Calculated properties

InGaNAs [Pmc2_1] by HSE06 → theoretical maximum bandgap in the neighbourhood of the Fermi energy 0.360 eV, theoretical electronic gap between occupied and empty levels 0.360 eV
chalcopyrite CuGaS2 [I-42d], Sb substituting for Cu, 1 in 8 by r²SCAN+rVV10 → theoretical maximum bandgap in the neighbourhood of the Fermi energy 1.086 eV, theoretical electronic gap between occupied and empty levels 1.086 eV [experiment: undoped CuGaS2 (I-42d): band gap = 2.33 eV]
Al2PAs [Pca21], neutral P vacancy, 32-atom cell by r²SCAN+D3(BJ) → theoretical maximum bandgap in the neighbourhood of the Fermi energy 0.221 eV, theoretical electronic gap between occupied and empty levels 0.219 eV
BaCa2ZnSe4 [Cmcm], neutral vacancy on the zinc sublattice, cell size N_atoms = 32 by HSE06 → theoretical maximum bandgap in the neighbourhood of the Fermi energy 2.526 eV, theoretical electronic gap between occupied and empty levels 0.000 eV
BeTe [R-3m], bismuth substituting for tellurium, 1 in every 26 substituted by HSE06+D3(BJ) → theoretical maximum bandgap in the neighbourhood of the Fermi energy 2.132 eV, theoretical electronic gap between occupied and empty levels 0.000 eV [experiment: undoped BeTe (F-43m): band gap = 2.8 eV]
In8TeS3Se4 [Pm] by N12 → theoretical maximum bandgap in the neighbourhood of the Fermi energy 0.617 eV, theoretical electronic gap between occupied and empty levels 0.617 eV
B2 KF, oxygen substituting for fluorine, 1 in every 16 substituted by PBEsol → theoretical maximum bandgap in the neighbourhood of the Fermi energy 5.160 eV, theoretical electronic gap between occupied and empty levels 0.000 eV [experiment: undoped KF (Fm-3m): band gap = 10.9 eV]
scheelite-type YVO4 [I41/a], Te substituting for Y, 1 in 4 by r²SCAN+D3(BJ)-ATM (remark: doubtful) → theoretical maximum bandgap in the neighbourhood of the Fermi energy 1.946 eV [experiment: undoped YVO4 (I41/amd): band gap = 3.7 eV (phosphor host, Eu activated)]
stannite Cu2HgGeS4 by HSE06 → theoretical maximum bandgap in the neighbourhood of the Fermi energy 1.129 eV, theoretical electronic gap between occupied and empty levels 1.129 eV [experiment: Cu2HgGeS4 (high-temperature orthorhombic, Pmn21): band gap = 1.6 eV]
Y3AlO6 [R-3], neutral vacancy on the oxygen sublattice (next to 1 Al), cell size N_atoms = 40 by HISS → theoretical maximum bandgap in the neighbourhood of the Fermi energy 3.989 eV, theoretical electronic gap between occupied and empty levels 2.704 eV
ilmenite CoMnO3, neutral lithium interstitial, cell size N_atoms = 40 by r²SCAN → theoretical maximum bandgap in the neighbourhood of the Fermi energy 0.471 eV
alpha-PbO2-type GeO2 [Pbcn] by HISS → theoretical maximum bandgap in the neighbourhood of the Fermi energy 5.199 eV, theoretical electronic gap between occupied and empty levels 5.199 eV [experiment: GeO2 (rutile, P42/mnm): band gap = 4.68 eV]